compound  space group  case  theory  result  measured
L12 hafnium trialuminide  Pm-3m, cubic  -  DFT-r2SCAN  formation energy -0.41 eV/atom  HfAl3 (I4/mmm): formation enthalpy = -148 kJ/mol (powder, 300 K, high-temperature direct drop calorimetry)
K15BaO(CN2)7(OH)  Cm, monoclinic  -  DFT-HSE06  calculated band gap 4.60 eV  -
ZnAu2SnS4  I-4  -  r2SCAN+rVV10  volume 22.2 Å³/atom  -
ordered ZrSe0.5S1.5  Imm2, orthorhombic  -  r2SCAN+rVV10  formation energy -1.73 eV/atom  -
GaReSi  Fdd2, orthorhombic  -  r2SCAN+rVV10  density 11.64 g/cm³; cohesive energy 5.49 eV/atom  -
GaSi3C3N  Pm, monoclinic  -  G0W0@r2SCAN (with r2SCAN's spin-orbit coupling added)  calculated least direct gap by G0W0 with spin-orbit coupling 4.58 eV; calculated excess of the least direct gap over the band gap by G0W0 with spin-orbit coupling 0.65 eV  -
PtSr4BO3N  P4/nmm, tetragonal  -  DFT (LDA)  formation energy -2.27 eV/atom  -
InNiNd2(1 7 0)  Cmcm, orthorhombic  spin-restricted  DFT-PBEsol  surface energy 0.99 J/m2  -